First-principles data

Experiment gives Ca3SiO5 (R3m) a formation enthalpy of -700.6 kcal/mol (hatrurite).
Task: estimate the r2SCAN result for rhombohedral alite (Ca<sub>3</sub>SiO<sub>5</sub>).
Answer: formation enthalpy -3.25 eV atom⁻¹

Q: What does r2SCAN give for Sc3ThZrCN4 (space group P21/m)?
A: The formation enthalpy is -1.76 eV atom⁻¹.

Q: What does r2SCAN+rVV10 give for tetragonal ordered Sn<sub>0.5</sub>Ge<sub>0.5</sub>Se<sub>2</sub> (space group I-4, tetragonal)?
A: The formation enthalpy is -0.34 eV atom⁻¹.

In experiments on HfTiO4 (orthorhombic alpha-PbO2 type, disordered, Pbcn), the formation enthalpy is -2034 kJ/mol, or -3.513 eV/atom (powder, 298 K, oxide-melt solution calorimetry with tabulated oxide enthalpies).
Task: estimate the r2SCAN result for HfTiO4 (space group C2/c).
Answer: formation enthalpy -3.56 eV atom⁻¹

Q: What does r2SCAN+rVV10 give for Tl3TaSe4 (space group I-43m)?
A: The formation enthalpy is -0.68 eV atom⁻¹.

Q: What does rev-vdW-DF2 give for trigonal PoS<sub>2</sub> (space group P-3m1, trigonal)?
A: The formation enthalpy is -0.08 eV atom⁻¹.

Q: What does PBEsol give for orthorhombic Zr<sub>2</sub>Pt<sub>7</sub>Au (space group Amm2, orthorhombic)?
A: The formation enthalpy is -0.85 eV atom⁻¹.

Q: What does r2SCAN+rVV10 give for monoclinic HfNb<sub>12</sub>Se<sub>25</sub> (space group Pm, monoclinic)?
A: The formation enthalpy is -1.00 eV atom⁻¹.

Task: estimate the r2SCAN result for Hf2Ta4Rh5Ir2Sb7 (space group P1).
Answer: formation enthalpy -0.70 eV atom⁻¹

Task: estimate the r2SCAN+rVV10 result for Cu2MgSiTe4 (space group Pc).
Answer: formation enthalpy -0.30 eV atom⁻¹

Experiment gives LiFeO2 (alloy, Fm-3m) a formation enthalpy of -750.7 kJ/mol, or -1.945 eV/atom (solution calorimetry).
Task: estimate the HSE06 result for cubic LiFeO<sub>2</sub> (space group Fd-3m, cubic).
Answer: formation enthalpy -1.90 eV atom⁻¹

Task: estimate the r2SCAN result for YNiSb2 (space group P4/nmm).
Answer: formation enthalpy -0.75 eV atom⁻¹

Q: What does r2SCAN+rVV10 give for rhombohedral AlIrCl<sub>6</sub> (space group R3, rhombohedral)?
A: The formation enthalpy is -1.32 eV atom⁻¹.

Task: estimate the r2SCAN result for orthorhombic Ca<sub>8</sub>Au<sub>3</sub>Si<sub>12</sub> (space group Cmmm, orthorhombic).
Answer: formation enthalpy -0.62 eV atom⁻¹

Q: What does r2SCAN give for orthorhombic CsBa<sub>11</sub>Th<sub>4</sub>Au<sub>24</sub>Zn<sub>8</sub> (space group Cmmm, orthorhombic)?
A: The formation enthalpy is -0.67 eV atom⁻¹.

Q: What does r2SCAN give for Ge39TcTe8Se32 (space group P1)?
A: The formation enthalpy is -0.12 eV atom⁻¹.